Calculated properties

WNaO3 [Pm-3m] by CHGNet 0.3.0 (machine-learned potential) -> V/N 12.5 Å³ per atom [observed: volume 11.50 Å³/atom (diffraction)]
wolframite nickel tungsten oxide, spin polarization neglected by PBE+U (remark: doubtful: it includes the strain energy of another functional's geometry) -> total energy relative to the FM-initialised calculation 2343 meV per Ni atom